DFT results

According to r2SCAN+rVV10, Cs2K2ZnP2 [R-3m] (-0.75% biaxial strain in the (11-20) plane) has a theoretical lowest direct bandgap of 1.510 eV.
At the r2SCAN meta-GGA level, In$_2$GaBP$_4$ [Pmm2] shows a crystal density of 4.424 g/cm^3, an avg. NN distance r$_{NN}$ of 2.236 angstrom, a unit-cell parameter a of 3.805 angstrom, a b-axis lattice constant of 7.634 angstrom, a unit cell dimension c of 5.609 angstrom and an average distance between each P atom and its closest neighbour of 2.137 angstrom.
At the HSE06 hybrid DFT level, Cu$_2$CdSiS$_2$Se$_2$ [Fmm2] (at 1 gigapascals) shows an average volume per atom of 20.7 Å3/atom.
Experiment gives unstrained Ag (Fm-3m) a volume of 17.06 Å³/atom (diffraction). At the MEAM (force field) level, Ag (+1% uniaxial strain parallel to [110]) shows an average volume per atom of 16.9 Å3/atom.
At the r2SCAN meta-GGA level, BeCdZn$_2$S$_4$ [R3m] shows a crystal density of 4.028 g/cm^3, an avg. NN distance r$_{NN}$ of 2.272 angstrom, a unit-cell parameter a of 3.788 angstrom, a unit cell dimension c of 37.86 angstrom and an average nearest-neighbor distance at the 4-coordinate S site of 2.341 angstrom.
According to HSE06 hybrid DFT, Ga$_5$N$_3$PAs [Imm2] (remark: doubtful) has a theoretical band-gap energy of 0.24 eV.
According to r2SCAN+D3(BJ)-ATM, Mo$_2$SSe$_2$Te [R3m] ((0001)-plane biaxial strain: -1.2%) has an average volume per atom of 20.7 Å3/atom.
At the r2SCAN+D3(BJ)-ATM level, MgAl$_2$GeO$_6$ [R3] (using the MgAl$_2$SnO$_6$ cell parameters) shows a relative permittivity ε$_r$ (electronic contribution, averaged over directions) of 3.379, a static refractive index n(0) averaged over directions of 1.838 and a Δn (n$_e$ − n$_o$) of -0.034.
At the DFT (PBEsol) level, Na2AgCl3 [Immm] (+2% biaxial strain in the (001) plane, other dimensions held) shows a frequency of the lowest Γ-point optical mode (negative values denote imaginary frequencies) of 46.46 cm-1.
According to HSEsol+SOC, Mg$_4$PdAg$_2$ [R$\bar{3}$m] has a theoretical band-gap energy of 0.00 eV.
According to Hartree-Fock, gamma-Ge$_3$N$_4$ [Fd$\bar{3}$m] (+1% uniaxial strain parallel to [001]) has a ΔE vs. the undeformed cell of 1.115 meV per atom and a uniaxial tensile stress (negative in compression) of 3.716 GPa.
At the r2SCAN meta-GGA level, ilmenite-type ZnSnO$_3$ (+2.4% uniaxial strain parallel to [0001]) shows a ΔE vs. the undeformed cell of 3.726 meV per atom and a uniaxial tensile stress (negative in compression) of 4.386 GPa.
At the rev-vdW-DF2 level, BaCaSnBi [Pmmm] shows a heat of formation of -0.66 eV per atom.
At the r2SCAN meta-GGA level, GdScO$_2$ [R$\bar{3}$m] (at 8 gigapascals) shows a maximum atom-resolved spin moment of 6.910 μ_B.
At the DFT (PBEsol) level, NaAg$_2$Cl$_3$ [I4/mmm] shows a Debye temperature from elastic constants of 192.2 K.
According to DFT-LDA, Sn$_3$CdSSe$_3$ [R3m] has a heat of formation of -0.47 eV per atom.
At the DFT (PBEsol) level, V$_2$WRh [P4/mmm] shows a frequency of the lowest Γ-point optical mode (negative values denote imaginary frequencies) of 134.3 cm-1, an ab-plane electron-phonon resistivity at 300 K of 52.04 μΩ-cm, a c-axis electron-phonon resistivity at 300 K of 68.56 μΩ-cm, a λ of 1.027 and an electron mean free path at 300 K of 2.071 nm.
At the r2SCAN meta-GGA level, In$_2$Se [P$\bar{3}$m1] ((11$\bar{2}$0)-plane biaxial strain: -1.5%) shows a strain component in the direction normal to (11$\bar{2}$0) of 1.109 %.
According to HSE06 hybrid DFT, CdZnGeSe$_4$ [I$\bar{4}$] (+1.2% uniaxial strain parallel to [100]) has a theoretical lowest direct bandgap of 1.822 eV.
According to HSE06 hybrid DFT, Hf$_6$ZrTiPd$_4$ [I4mm] has a heat of formation of -0.55 eV per atom.
At the r2SCAN meta-GGA level, Ga2AlNAs2 [I-4m2] shows a frequency of the lowest Γ-point optical mode (negative values denote imaginary frequencies) of 73.16 cm-1.
At the DFT (PBEsol) level, Na$_3$BiS$_4$ [I$\bar{4}$3m] (remark: doubtful) shows a relative permittivity ε$_r$ (electronic contribution, averaged over directions) of 6.965 and a static refractive index n(0) averaged over directions of 2.639.
In the lab, unstrained BeS (F-43m) shows a band gap of 5.5 eV. According to HSE06 hybrid DFT, zinc-blende BeS [F$\bar{4}$3m] ((110)-plane biaxial strain: +2%) has a theoretical band-gap energy of 3.97 eV.
At the DFT-LDA level, Be$_2$Hg$_2$ZnS$_5$ [I$\bar{4}$m2] (-3.6% uniaxial strain parallel to [110]) shows a theoretical band-gap energy of 0.91 eV.